Computed values

tetragonal RbCoBr3 in I4/mcm
functional: r2SCAN+rVV10
V/N: 27.4 A^3/atom

orthorhombic K3VSe4 in Pnma
functional: r2SCAN+rVV10
V/N: 30.1 A^3/atom

Nd2FeAlO6 in P21/c
functional: r2SCAN+U
V/N: 11.3 A^3/atom

rhombohedral Ba2BiSbO6 in R-3
functional: r2SCAN+rVV10
V/N: 15.6 A^3/atom
observed: volume = 15.66 Å³/atom (diffraction)

rhombohedral BeCr6GeO12 in R3c
functional: r2SCAN+U
V/N: 9.4 A^3/atom

triclinic PbTeS11 in P1
functional: PBE
V/N: 35.7 A^3/atom

Mg2NI in Pna21
functional: r2SCAN
V/N: 21.6 A^3/atom

orthorhombic Sc2HfFe6 in Imma
functional: r2SCAN
V/N: 14.5 A^3/atom

Gd2Co6Ni11 in R-3m
functional: PBE
V/N: 12.8 A^3/atom

LaMnFeP2 in I-4m2
functional: r2SCAN
V/N: 17.4 A^3/atom

glaserite-type K3ScV2O8
functional: PBE
V/N: 15.9 A^3/atom
observed: volume = 15.36 Å³/atom (293 K, diffraction)

orthorhombic NaBiSI2 in Cmcm
functional: r2SCAN
V/N: 32.5 A^3/atom

orthorhombic Li13Cr5O18 in Fdd2
functional: r2SCAN+U+rVV10
V/N: 8.2 A^3/atom

triclinic P2S9 in P1
functional: r2SCAN+D4
V/N: 25.4 A^3/atom

hexagonal Mg9Pt4Ge in P6_3/mmc
functional: r2SCAN
V/N: 18.2 A^3/atom

rhombohedral CsYCd3Te5 in R3m
functional: r2SCAN
V/N: 37.3 A^3/atom

ZrFeP in Pnma
functional: r2SCAN
V/N: 14.6 A^3/atom

CaCo2O4 in Pnma
functional: r2SCAN+U
V/N: 9.3 A^3/atom

triclinic Cr3F8 in P-1
functional: r2SCAN+U
V/N: 13.7 A^3/atom

inverse spinel magnesium cobaltite in Imma
functional: r2SCAN
V/N: 9.7 A^3/atom

TaMoN in P4/nmm
functional: r2SCAN
V/N: 12.3 A^3/atom
observed: volume = 12.34 Å³/atom (diffraction)

tetragonal LaPd2Sn2 in P4/nmm
functional: r2SCAN
V/N: 22.8 A^3/atom

orthorhombic MnNiAs in Pnma
functional: PBE
V/N: 13.3 A^3/atom

cubic MgNi4In in F-43m
functional: PBE
V/N: 13.6 A^3/atom

orthorhombic ScVB4 in Cmmm
functional: r2SCAN
V/N: 9.2 A^3/atom

tetragonal Np2Rh2In in P4/mbm
functional: r2SCAN
V/N: 21.4 A^3/atom

rhombohedral Mn5As2O12 in R-3
functional: r2SCAN
V/N: 10.2 A^3/atom

orthorhombic aluminium antimonate in P2_12_12
functional: r2SCAN
V/N: 10.1 A^3/atom

monoclinic V4C2N in C2/m, ISPIN = 1
functional: r2SCAN
V/N: 9.8 A^3/atom

orthorhombic KBaRh4As4 in Cmmm
functional: r2SCAN
V/N: 21.3 A^3/atom

orthorhombic LaNi2AsN in Cmcm
functional: r2SCAN
V/N: 14.6 A^3/atom

monoclinic LiSrNiF6 in C2/c
functional: r2SCAN
V/N: 13.0 A^3/atom